First-principles data

## NiCu5 (P-3m1), (11-20) surface, 3.8 Å film
MACE-MPA-0 (machine-learned potential) results
surface energy γ: 1.67 J/m²

## clausthalite (PbSe), Rh atom occupying a Pb lattice site, 1 in every 16 substituted
hybrid DFT (HSE06) results
calculated electronic gap between occupied and empty levels: 0.000 eV
net spin magnetization integrated over the cell: 0.995 Bohr magnetons
maximum site-projected spin moment: 0.721 Bohr magnetons

## rock-salt ScSe (Fm-3m), (110) surface, 3.8 Å film
DFT (LDA) results
remark: doubtful: it includes the strain energy of another functional's geometry
surface energy γ: 1.05 J/m²

## Ni2GaP, (010) film, about 8 Å thick (on the ordered crystal's own axes), with As for the outermost P
DFT (LDA) results
calculated band-gap energy: 0.00 eV

## Co3Ga2Ge (Cmmm, no. 65)
PBEsol+DMFT results
largest long-lived d-shell local moment in the paramagnetic state: 0.320 Bohr magnetons
largest instantaneous d-shell moment m_inst: 1.374 Bohr magnetons

## CsLiHgSe2 (I-4m2, no. 119)
PET-OMAD-S (machine-learned potential) results
elastic stiffness coefficient c44: 12.45 GPa
Hill-averaged Poisson ratio: 0.259
longitudinal sound velocity v_l (polycrystalline): 2.616 km s⁻¹
isotropic aggregate V_S: 1.492 km s⁻¹
elastic Debye temperature θ_D: 163.9 K

## Y3Pt2Zn9 (C2/m, no. 12), neutral vacant Y site (next to 4 Pt and 12 Zn), 28-atom cell, μ_i = μ_i(pure element)
DFT (PBEsol) results
remark: doubtful: it relaxed to a cell whose proportions differ from the given one's by over 8%
energy of formation: 3.09 eV

## CaMg5Cu2 (Immm, no. 71)
DFT (PBEsol) results
atomic volume: 21.2 Å3/atom

## Co5Te6 (R-3, no. 148), (10-11) face, film thickness 5.4 Å
DFT (LDA) results
mean density of states in a window of roughly ±0.2 eV centred on E_F: 1.034 states/eV per atom

## NpSb (Fm-3m), (001) surface, 18.4 Å film
DFT (r2SCAN) results
workfunction: 3.86 eV

## Sr2Rh (Fm-3m, no. 225), (111) face, film thickness 8.3 Å
hybrid DFT (HSE06) results
calculated band-gap energy: 0.00 eV

## Zr6FeGa2 (P-62m)
r2SCAN+rVV10 results
mean density of states in a window of roughly ±0.4 eV centred on E_F: 1.014 states/eV per atom

## Ba2V2O7 (C2/m)
hybrid DFT (HSE06) results
atomic volume: 18.5 Å3/atom

## BaScAuSe3 (P2_1/m, no. 11), (010) face, film thickness 10.2 Å
HISS results
IP: 5.68 eV

## Mg2Au9Zn (P4/mmm, no. 123), neutral vacant Au site (site 1 of 4), 24-atom cell, μ_i = μ_i(pure element)
hybrid DFT (HSE06) results
remark: doubtful: it includes the strain energy of another functional's geometry
energy of formation: 0.39 eV

## LaCuSe2 (P2_1/c, no. 14)
DFT (r2SCAN) results
lattice parameter a: 6.852 Å
length of lattice vector b: 7.594 Å
lattice constant c: 7.244 Å
experimental value: a = 6.814, b = 7.582, c = 7.205 Å (153 K, X-ray diffraction, on the paper's own axes)

## Y3ZnN (Pnma, no. 62)
DFT (PBEsol) results
remark: doubtful: the average over energy may be far from the value at the Fermi level itself, and can even change the other way
mean density of states in a window of roughly ±0.4 eV centred on E_F: 0.416 states/eV per atom

## HfNbCSn (P-3m1, no. 164), neutral vacant Hf site, 32-atom supercell
hybrid DFT (HSE06) results
mean density of states in a window of roughly ±0.4 eV centred on E_F: 0.303 states/eV per atom

## MgZnSSe (Cm, no. 8), Li atom occupying a Zn lattice site (next to 1 S and 3 Se), 1 in every 8 substituted
r2SCAN+D3(BJ) results
substitution energy E_sub: 0.59 eV

## AgCrP2S6 (P2/c, no. 13), atomically thin sheet, 1-layer-thick film
HSE03 results
remark: not the ground state; doubtful
m_h* (harmonic average over directions): 3.241 m_e

## HfSeTe (P2_1/m, no. 11), atomically thin sheet, 1-layer-thick film
rev-vdW-DF2 results
workfunction: 4.98 eV

## Rb2KCu3As2 (R-3m, no. 166)
MS1 results
calculated band-gap energy: 1.58 eV

## WMo3Se4Te4 (Cm, no. 8), atomically thin sheet, layer count 2
rVV10 results
energy of cleavage: 0.52 J/m²

## LaCu2GaSn (P4/nmm, no. 129), (100) face, film thickness 10.9 Å
rMS-RPBEl results
remark: doubtful: the cells may differ in a second way, such as a distortion that only some of them made, so their differences needn't come from the stated change
workfunction: 3.76 eV

## θ-TaN (P-6m2, no. 187), Ir atom occupying a Ta lattice site, 1 in every 18 substituted
v2-sregTM results
mean density of states in a window of roughly ±0.4 eV centred on E_F: 0.086 states/eV per atom

## TaIrCo (P6_3/mmc, no. 194), (10-10) face, film thickness 14.6 Å
DFT (r2SCAN) results
workfunction: 3.78 eV

## Ti6CN2O3 (P-1), neutral C-on-N antisite, 36-atom cell
r2SCAN+rVV10 results
mean density of states in a window of roughly ±0.4 eV centred on E_F: 0.397 states/eV per atom

## YNpH4 (P4/mmm, no. 123)
DFT (r2SCAN) results
remark: doubtful: the cells may be in different spin or electronic states, so their differences needn't come from the stated change
atomic volume: 11.9 Å3/atom

## Zr2Ag2In3Sn (Fmmm, no. 69)
DFT (PBEsol) results
mean density of states in a window of roughly ±0.4 eV centred on E_F: 0.356 states/eV per atom
G_H: 50.98 GPa
Young's modulus (Voigt–Reuss–Hill average): 131.1 GPa
highest phonon frequency at q = 0 for the cell used in the calculation: 224.2 1/cm
enthalpy of mixing ΔH_mix from the P4/mmm end members ZrAgIn2 and ZrAgSn2: -16.47 meV atom⁻¹
Hill-averaged Poisson ratio: 0.286

## RuPt (P4/nmm, no. 129), neutral Ru-on-Pt antisite, 36-atom supercell
r2SCAN+SOC results
mean density of states in a window of roughly ±0.4 eV centred on E_F: 0.941 states/eV per atom

## MgAl2GeN4 (I-42m, no. 121), (100) face, film thickness 11.3 Å
PBEsol+D3(BJ) results
remark: doubtful: the gap is so narrow that the bands may be crossed or inverted
calculated smallest direct gap: 0.123 eV

## La4SbSe2S (Imma, no. 74)
DFT (PBEsol) results
elastic Debye temperature θ_D: 263.6 K